## Sb2O3 (space group No. 62)
PBE results
volume per atom: 15.7 Å^3/atom
measured: Sb2O3 (Fd-3m): volume 17.34 Å³/atom (diffraction)

## Tb-Mg-Ru compound Tb2Mg7Ru (space group No. 123)
PBEsol results
volume per atom: 22.9 Å^3/atom

## K2Ni3As4 (space group Fmmm)
PBE results
volume per atom: 23.2 Å^3/atom

## Ni2MnO3 (space group P-3m1)
r²SCAN+U results
volume per atom: 9.7 Å^3/atom

## Th6Ni5Bi4Sb4 (thorium nickel bismuth antimonide) (space group No. 82)
r2SCAN results
volume per atom: 23.9 Å^3/atom

## KLaCu2Sb2 (potassium lanthanum copper antimonide) (space group No. 12)
r2SCAN results
volume per atom: 26.3 Å^3/atom

## Cs2LaCl6 (cesium lanthanum chloride) (space group No. 225)
r²SCAN+U results
volume per atom: 34.5 Å^3/atom

## RbMnHfF7 (space group Cm)
r²SCAN+U results
volume per atom: 14.9 Å^3/atom

## BiAgSeBr2 (space group No. 62)
HSE06+D3 results
volume per atom: 26.1 Å^3/atom

## CuTaF8 (copper tantalum fluoride) (space group No. 12)
r2SCAN results
volume per atom: 13.2 Å^3/atom

## Ra2GdBiO6 (radium gadolinium bismuth oxide) (space group No. 186)
r2SCAN results
volume per atom: 18.2 Å^3/atom

## NaCuFeF6 (sodium copper iron fluoride) (space group No. 5)
r2SCAN results
volume per atom: 12.8 Å^3/atom

## V2NiSb2 (vanadium nickel antimonide) (space group No. 187)
r²SCAN+rVV10 results
volume per atom: 17.6 Å^3/atom

## Sr2ScOsO6 (space group P21/m)
r2SCAN results
volume per atom: 12.8 Å^3/atom

## WCl6 (tungsten chloride) (space group No. 160)
r²SCAN+rVV10 results
volume per atom: 32.4 Å^3/atom
measured: WCl6 (R-3): volume 25.50 Å³/atom (diffraction)

## LiZr3I6 (lithium zirconium iodide) (space group No. 2)
r²SCAN+D3 results
volume per atom: 31.7 Å^3/atom

## C15 Ni2Hf
r2SCAN results
volume per atom: 13.5 Å^3/atom
measured: volume 13.72 Å³/atom (diffraction)

## Gd2Pt12B5 (gadolinium platinum boride) (space group No. 1)
r2SCAN results
volume per atom: 14.7 Å^3/atom

## Fe2Ca3O5Cl2 (space group No. 44)
r²SCAN+U results
volume per atom: 14.5 Å^3/atom

## KLiO (potassium lithium oxide) (space group No. 15)
PBE results
volume per atom: 16.5 Å^3/atom

## Nb3Mn6Fe2B4 (niobium manganese iron boride) (space group No. 71)
r2SCAN results
volume per atom: 12.2 Å^3/atom

## Li3Cu3O4 (lithium copper oxide) (space group No. 65)
r2SCAN results
volume per atom: 9.6 Å^3/atom

## CsSrSbSe4 (space group P21)
r²SCAN+rVV10 results
volume per atom: 34.9 Å^3/atom

## AgSbTe2 (space group No. 122)
r²SCAN+rVV10 results
volume per atom: 36.4 Å^3/atom
measured: AgSbTe2 (P4/mmm): volume 27.91 Å³/atom (293 K, diffraction)

## elpasolite YbKCs2F6
r2SCAN results
volume per atom: 20.6 Å^3/atom

## Fe4Ba2AsP3 (space group No. 38)
r2SCAN results
volume per atom: 19.9 Å^3/atom

## Rb7Br9 (space group Pccm)
r²SCAN+rVV10 results
volume per atom: 40.1 Å^3/atom

## CoZnGe (space group F-43m)
r2SCAN results
volume per atom: 14.3 Å^3/atom

## SrMn2Si2 (strontium manganese silicide) (space group No. 139)
r2SCAN results
volume per atom: 19.0 Å^3/atom

## Sr(N3)2 (space group C2/c)
r²SCAN+rVV10 results
volume per atom: 14.3 Å^3/atom

## brownmillerite Fe2Ca2O5
r²SCAN+U results
volume per atom: 12.4 Å^3/atom
measured: volume 12.40 Å³/atom (diffraction)

## KSc2InS4 (potassium scandium indium sulfide) (space group No. 10)
HSEsol results
volume per atom: 22.1 Å^3/atom